{"formula": "Sb2RuFeO6", "sg": "Pmm2", "xc": "PBE", "remark": "doubtful", "average DOS within approximately ±0.2 eV of the Fermi level [states/eV per atom]": 0.399, "spin polarization ratio near the Fermi energy [%]": -32.45, "highest spin magnetic moment among all atomic sites [μB]": 3.478}
{"formula": "wolframite InTaO4", "xc": "PBE", "calculated smallest direct gap [eV]": 3.840}
{"formula": "ZrSi2N4", "sg": "Cc", "xc": "GFN1-xTB (tight binding)", "cell volume per atom [Å3/atom]": 12}
{"formula": "AgAl", "sg": "Cmmm", "xc": "PBEsol", "cell volume per atom [Å3/atom]": 16, "measured": "AgAl (R-3m): volume = 17.18 Å³/atom (diffraction)"}